Fe3Sn (space group Pm-3m), on the lattice of Fe3Ga / GGA-PBEsol / density of states within about 0.2 eV of the Fermi level: 0.761 states/eV per atom / mean Fermi velocity: 2.253 10⁵ m/s / spin polarisation near the Fermi level: -69.65 % / shear modulus (Hill average): 99.09 GPa / Young's modulus (Hill average): 267.4 GPa / elastic constant C11: 360.5 GPa
rock-salt GeSe (space group Fm-3m), under an applied pressure of 2 GPa / GGA-PBE / volume: 21.9 Å³ per atom; vs measured: GeSe (Pnma) at ambient pressure: volume 22.91 Å³/atom (diffraction)